Simulation summary

Q: What does DFT (r2SCAN) give for Nb4MnS8 [P63/mmc] (remark: not the ground state)?
A: The net magnetic moment μ is 0.27 Bohr magnetons per atom.
Measurements on Nb4MnS8 (P63/mmc) find a saturation moment per atom of 0.3231 μB (2H-NbS2 intercalate with 2a x 2a Mn superstructure, single crystal, 2 K, SQUID-VSM magnetometry).